DFT-PBE run on trigonal Cd₂SrAs₂(0001) surface in P3̄m1, #164, 22.0 Å slab finished: ionization potential = 4.17 eV
PET-OMat-S (machine-learned potential) run on rhombohedral Pb₂SSe in R3̄m, #166, neutral S antisite on the Se site (SSe), in-plane biaxial strain of +1.5%, (0001) orientation (pseudocubic {111}), 28-atom simulation cell, elemental phases as reference finished: defect formation energy = 0.04 eV
SevenNet-0 (machine-learned potential) run on tetragonal VCrO₄ in I4₁md, #109 (remark: without LO-TO splitting) finished: top optical phonon = 720 cm⁻¹ [experiment: VCrO4 (Cmcm): highest zone-centre phonon 930 cm⁻¹ (powder, Raman spectroscopy)]
DFT-PBE run on rhombohedral Sc₂O₃(0001) surface in R3̄c, #167, 7.2 Å slab finished: electron affinity = 3.45 eV